Computed values

Task: estimate the GGA-PBEsol result for CoNiB in Aem2 (-0.75% biaxial strain in the (100) plane).
Answer: cell volume per atom 8.3 Å³ per atom

Task: estimate the QSGW result for CrGaF6 in R-3.
Answer: calculated bandgap 9.92 eV

Task: estimate the HSE result for Mn2CoS2O4 in Cm (+0.8% uniaxial strain along [010]) (remark: doubtful).
Answer: spin polarisation near the Fermi level 51.40 %

Task: estimate the HSE result for Sc2Pd2Pb in P4/mbm.
Answer: calculated bandgap 0.00 eV

Task: estimate the HSE result for UAsTe in P4/nmm.
Answer: magnetization M 0.71 μ_B/atom
Experimentally, UAsTe (I4/mmm) has a saturation moment per atom of 0.43 μB (magnetization).

Q: What does RPA@r2SCAN give for MoAg in Pmma?
A: The E_form is 0.51 eV atom⁻¹.

Task: estimate the SG4 result for Zr2NbSi2 in P4/mbm.
Answer: calculated bandgap 0.00 eV

Task: estimate the r2SCAN+rVV10 result for Bi4SSeTe4 in Cm.
Answer: conduction-band effective mass 0.17 m_0

Q: What does PET-OMat-S (machine-learned potential) give for PdNi6Ag2In3 in P3m1?
A: The cell volume per atom is 14.8 Å³ per atom.

Q: What does PET-OMat-S (machine-learned potential) give for RhCuAl6 in P-6m2?
A: The lowest zone-centre optic mode frequency (negative when imaginary) is -144.0 cm-1.

Q: What does HLE17 give for MgGa2SnN4 in Pmm2 (-1.2% uniaxial strain along [010])?
A: The calculated bandgap is 0.94 eV.

Task: estimate the DFT-LDA result for ZrAgZn in P-62m.
Answer: cell volume per atom 17.3 Å³ per atom

Task: estimate the OFR2 result for MnCo3Ga2 in P-3m1 (at 3 GPa).
Answer: magnetization M 0.78 μ_B/atom

Q: What does PBEsol+DMFT give for SrLa2RuO6 in R-3?
A: The calculated bandgap is 0.74 eV.

Task: estimate the LDA (VWN) result for B3 BeS.
Answer: directionally averaged hole effective mass (harmonic mean) 0.453 m_0

Task: estimate the HSE result for Sr2AgO2I in R-3m.
Answer: calculated Eg (direct) 3.952 eV

Q: What does HSE give for LuSiO in R-3m (+1.12% shear strain between [11-20] and [1-100])?
A: The ⟨dNN⟩ is 2.261 Å, the shortest O–neighbor distance in the first coordination shell is 2.211 Å and the maximum distance from O to its first-shell neighbors is 2.261 Å.

Task: estimate the r²SCAN result for Au4Ga3Bi3 in P3m1 (-0.5% biaxial strain in the (0001) plane).
Answer: cell length a 4.431 Å, lattice constant c 13.76 Å, density 11.52 g/cm3, ⟨dNN⟩ 2.730 Å, shortest Bi–neighbor distance in the first coordination shell 2.855 Å and maximum distance from Bi to its first-shell neighbors 3.028 Å

Q: What does GAM give for CaCuBr6 in R-3 (remark: doubtful: it includes the strain energy of another functional's geometry)?
A: The E_form is -0.62 eV atom⁻¹.

Q: What does PET-OMat-S (machine-learned potential) give for Na3CaYTe4 in P-43m?
A: The vL (polycrystal) is 3.200 km/s, the transverse sound velocity vt of the polycrystalline aggregate is 1.354 km/s and the Debye temperature derived from elastic moduli is 134.5 K.

Q: What does PET-MAD-S 1.6 (machine-learned potential) give for Ru7Al in Fm-3m (+4.5% shear strain between [110] and [001])?
A: The E_strained − E_unstrained is 13.98 meV per atom and the shear stress σs is 7.197 GPa.

Task: estimate the HSE result for PbHg3S3Te in R3m (remark: doubtful: it includes the strain energy of another functional's geometry).
Answer: E_form -0.20 eV atom⁻¹

Task: estimate the GGA-PBEsol result for Sr2LaWO6 in C2/m (+1% biaxial strain in the (001) plane).
Answer: cell volume per atom 14.9 Å³ per atom

Task: estimate the r²SCAN result for Sm3InO in Pm-3m.
Answer: magnetization M 3.49 μ_B/atom